Calculated properties

Within GGA-PBE, Nb₂Ta₃Si₂B in No. 69 is found to have a mass per unit volume of 10.87 g/cm^3, an energy above the convex hull of competing phases of 30 meV per atom, a cohesive energy E_c of 7.36 eV/atom and a Fermi-level density of states of 0.22 per eV per atom.

Cs2FeVF6 in C2 was studied in r²SCAN+U, where its mass per unit volume equals 4.37 g/cm^3 and its energy above the convex hull of competing phases equals 79 meV per atom.

Within r²SCAN+rVV10, Bi₂Sr in No. 11 is found to have a magnetic moment per atom of 0.00 μB/atom.

Au₇K₂As₄ in No. 5 was studied in r²SCAN, where its magnetic moment per atom equals 0.00 μB/atom.

Within r²SCAN, MnSr₂IF₅ in No. 12 is found to have a magnetic moment per atom of 0.00 μB/atom.

Ta₂LuB₆ in No. 191 was studied in r²SCAN, where its mass per unit volume equals 11.53 g/cm^3, its cohesive energy E_c equals 7.18 eV/atom and its Fermi-level density of states equals 0.19 per eV per atom.

Al₂TlSbO₆ in No. 12 was studied in r²SCAN+rVV10, where its formation energy from the elements equals -2.29 eV/atom.

TcO(SO4)·H2O in Cc was studied in r²SCAN, where its formation energy from the elements equals -1.30 eV/atom.

CoBa₂Ag₂O₂Se₂ in No. 139 was studied in r²SCAN, where its max. atomic moment equals 2.44 Bohr magnetons. Experimentally, it has an ordered moment of 3.97 μB (for Co, 5 K, powder neutron diffraction).

Within r²SCAN, MnSb₂ in No. 140 is found to have a formation energy from the elements of 0.00 eV/atom.

Within r²SCAN, RuO2 in P42/mnm is found to have a maximum spin polarization of the current over all directions of 2 %, a maximum altermagnetic spin splitting of 0.70 eV, an average altermagnetic spin splitting of 0.141 eV and an energy by which the lowest altermagnetic ordering is favored over its best non-AM competitor of 26.2 meV per magnetic atom.

Within r²SCAN+rVV10, ordered Na₀.₅Li₀.₅LaS₂ in No. 166 is found to have a mean atomic volume of 24.0 A^3/atom.

Within r²SCAN+D4, NOI in No. 12 is found to have a mean atomic volume of 23.9 A^3/atom.

Within r²SCAN, IrNi₂Re₂ in No. 63 is found to have a formation energy from the elements of -0.09 eV/atom.

PdKSbO₅ in No. 12 was studied in r²SCAN+rVV10, where its bulk modulus equals 63 GPa.

Pd₈Ho₃Te₄ in No. 221 was studied in r²SCAN, where its mean atomic volume equals 19.9 A^3/atom.

Within r²SCAN+rVV10, CuBr2 in C2/m is found to have a calculated direct gap E_g^dir of 0.81 eV.

PaUV in P63/mmc was studied in PBE, from the elastic constants, where its polycrystalline P-wave velocity V_P equals 4.23 km/s, its polycrystalline shear wave velocity v_s equals 2.60 km/s and its θ_D from the elastic constants C_ij equals 318 K.

NaAl2F7 in Imma was studied in r²SCAN, where its mean atomic volume equals 12.0 A^3/atom.

Within r²SCAN, Ba2YbCu3O7 in Pmmm (remark: the magnetic order is undecided) is found to have a magnetic moment per atom of 0.07 μB/atom.

Within r²SCAN+rVV10, KFeI4 in P4/nbm is found to have a max. atomic moment of 3.70 Bohr magnetons, a volume magnetization μ_0M of 0.00 T and an energy of the lowest non-ferromagnetic order relative to the ferromagnetic state of -34.7 meV per magnetic atom.

Ti₂CrMn₂N₅ in No. 8 was studied in r²SCAN+rVV10, where its magnetic moment per atom equals 0.00 μB/atom.

Within GGA-PBE, ZnHfN2 in P3m1 is found to have a calculated energy gap of 2.24 eV.

NiCs₂F₄ in No. 139 was studied in r²SCAN, where its mean atomic volume equals 18.4 A^3/atom.

Within r²SCAN, Ti₄LuC₅ in No. 166 is found to have a formation energy from the elements of -0.79 eV/atom.

Cs2ZrF6 in Fm-3m was studied in r²SCAN+rVV10, where its mass per unit volume equals 4.18 g/cm^3, its energy above the convex hull of competing phases equals 46 meV per atom and its cohesive energy E_c equals 5.12 eV/atom.

ZnLi₆Ge₂ in No. 187 (no spin) was studied in r²SCAN, where its mean atomic volume equals 14.8 A^3/atom.

Sr(IO3)2 in R-3 was studied in HSE06+D3, where its formation energy from the elements equals -0.98 eV/atom. When Sr(IO3)2 (P-1) is measured, the formation enthalpy is -1019.2 kJ/mol (298 K).

Within HSE, LuTlF₄ in No. 57 is found to have a mean atomic volume of 19.4 A^3/atom.

olivine-type HoLiSiO₄ was studied in r²SCAN+rVV10, where its mass per unit volume equals 5.37 g/cm^3 and its energy above the convex hull of competing phases equals 19 meV per atom.

LiTaN2 in Pnma was studied in r²SCAN, where its formation energy from the elements equals -1.28 eV/atom.

RbGeI3 in P212121 was studied in HSE, where its calculated energy gap equals 2.80 eV.